formula; symmetry; system; theory; remark; highest Γ-point phonon frequency [cm-1]; experiment
LaRhSn3; I4mm, tetragonal; -; GGA-PBEsol; without LO-TO splitting; 236; -
In2C3N6; C2/m, monoclinic; cell parameters taken from Y2C3N6; GGA-PBEsol; without LO-TO splitting; 2017; -
In4GaAs5; Imm2; -3% uniaxial strain along [100]; GGA-PBEsol; without LO-TO splitting; 247; unstrained In0.8Ga0.2As (alloy, F-43m): highest zone-centre phonon 250 cm⁻¹ (far-infrared reflectivity)
CdP2; Pna21; -1% uniaxial strain along [010]; GGA-PBEsol; without LO-TO splitting; 460; unstrained CdP2 (P43212): highest zone-centre phonon 465.7 cm⁻¹ (single crystal, infrared reflectance)
Ba2LaNbO6; C2/m, monoclinic; under uniaxial strain of -2% in the [100] direction; LC-ωPBE; without LO-TO splitting; 811; -
Pt2CuAl; P4mm, tetragonal; -; EAM (force field); without LO-TO splitting; 288; -
SrCuGe; P63/mmc; -0.8% biaxial strain in the (11-20) plane; r²SCAN; without LO-TO splitting; 226; -
ZrRhPdCu; Pmmm, orthorhombic; cell parameters taken from ZrRhPdAu; r²SCAN; without LO-TO splitting; 178; -
Pt2Cu5Ni; I4/mmm, tetragonal; +2% (100) biaxial strain; GGA-PBEsol; without LO-TO splitting; 259; -
Heusler ScPd2In; -; -; r²SCAN; without LO-TO splitting; 211; -
Pb4Se2STe; Cmmm; -; GGA-PBEsol; without LO-TO splitting; 168; -
TiCoSi; P-62m, hexagonal; -; r²SCAN; without LO-TO splitting; 456; -
A15 Ti3Ir; Pm-3n, cubic; +2.4% (001) biaxial strain; r²SCAN; without LO-TO splitting; 340; -
potassium azide; R-3m, rhombohedral; shear strain of +4.5% between the [1-100] and [11-20] directions; GGA-PBEsol; without LO-TO splitting; 2134; unstrained KN3 (I4/mcm): highest zone-centre phonon 2002 cm⁻¹ (infrared)
Hg3ZnTe4; Pm, monoclinic; uniaxial strain ∥ [100]: -3.6%, transverse dimensions constant; GGA-PBEsol; without LO-TO splitting; 186; -
Sc4GaN5; Immm, orthorhombic; -; GGA-PBEsol; without LO-TO splitting; 659; -
In4AsSb3; P-4m2, tetragonal; -; r²SCAN; without LO-TO splitting; 197; -
Na2BaSrBi2; P-4m2; -; PBEsol+D3; without LO-TO splitting; 157; -
CuTl3Sb2Te2; P-4m2, tetragonal; -; r²SCAN; without LO-TO splitting; 147; -
Mg4SnSe2Te3; R3m, rhombohedral; -; PET-OMat-S (machine-learned potential); without LO-TO splitting; 277; -
ScBrI2; C2/m; at 1.5 GPa; HSE06+D3; without LO-TO splitting; 274; -
Pd2Cu; I4/mmm, tetragonal; cell parameters taken from Au2Cu; EAM (force field); without LO-TO splitting; 162; -
Rb4LiH5; R-3m; -; GGA-PBEsol; without LO-TO splitting; 799; -
MgZn5O6; P3m1, trigonal; -; r²SCAN; without LO-TO splitting; 620; -